Calculated properties

With OFR2, we obtain for MoMnNi2 (space group I4/mmm, #139) (remark: doubtful) a magnetization M of 0.53 μB/atom.

Calculations on Nb4P5 (space group I4/m, #87) (+1% (001) biaxial strain) with DFT (r2SCAN) yield an average volume per atom of 17.4 Å^3/atom.

Calculations on Rb2SnH5F (space group I4mm) with DD-r2SCANH yield a computed minimum direct energy gap of 4.725 eV and a median optical excitation energy of 10.42 eV.

Measurements on unstrained InSe (P63/mmc) find a band gap of 1.34 eV (single crystal, 17 K, optical absorption edge). With rev-vdW-DF2, we obtain for beta-InSe ([11-20]–[1-100] shear strain: +3.38%) a computed E_gap of 0.22 eV.

Calculations on GaCoF6 (space group R-3) with DFT-LDA (remark: doubtful: it includes the strain energy of another functional's geometry) yield a formation enthalpy of -2.37 eV atom⁻¹.

With RPA@r2SCAN, we obtain for Sr2Au2Bi (space group Immm, #71) an energy difference ΔE with respect to the Cmmm phase of 57.22 meV per atom.

With DFT (PBEsol), we obtain for In3AsS3 (space group Cm, #8) (-2.25% (010) biaxial strain) a strain energy per atom of 6.150 meV per atom and an average in-plane normal stress (+ tensile, − compressive) of -1.394 GPa.

Calculations on In2HfBr5I (space group I4mm) with hybrid DFT (HSE06) yield an onset energy of strong light absorption (abs. coeff. 10/μm) of 3.665 eV, a reflectivity at 589 nm of 15.78 %, a n at 589 nm of 2.318, a k at 589 nm of 0.000, a n at 193 nm of 1.915 and a k at 193 nm of 1.397.

With DFT (PBEsol), we obtain for Zr3Pt2NiSi3 (space group P3m1) a wavenumber of the lowest-lying optical phonon at the Brillouin zone centre (negative if imaginary) of 74.24 1/cm.

With AM05, we obtain for CaNiF5 (space group Immm, #71) a max. atomic spin moment ms of 0.458 μ_B.

With DFT (r2SCAN), we obtain for MnPt10 (space group C2/m) a N(E) within ~0.4 eV of EF of 1.075 states/eV per atom, a spin polarization near the Fermi level of 8.00 % and a max. atomic spin moment ms of 4.004 μ_B.

In experiments on CaMnO3 (Pnma), the formation enthalpy is -1238 kJ/mol (powder). Calculations on CaMnO3 (space group Cmcm) with DFT (PBEsol) yield a formation enthalpy of -2.21 eV atom⁻¹.

With PET-MAD-S 1.6+D3(BJ) (machine-learned potential), we obtain for C10H18Br2N4S2Sn (space group P-1, #2) (uniaxially strained by -1.2% along [010]) (remark: doubtful: the cell's symmetry or starting geometry may have kept it from a lower structure) a strain energy per atom of 0.129 meV per atom.

With DFT (r2SCAN), we obtain for Ag5Au2 (space group C2/m, #12) a min. Au–1NN distance of 2.892 Å and a distance from Au to its farthest first-shell neighbor of 2.955 Å.

Calculations on ZrNi2In5 (space group I4/mmm, #139) (under biaxial strain of +1.5% in the (001) plane, other dimensions fixed) with vdW-DF2 yield a N(E) within ~0.2 eV of EF of 0.479 states/eV per atom, a strain energy per atom of 3.721 meV per atom and an average in-plane normal stress (+ tensile, − compressive) of 1.817 GPa.

With DFT (r2SCAN), we obtain for WIrCu4 (space group F-43m, #216) an average volume per atom of 12.3 Å^3/atom.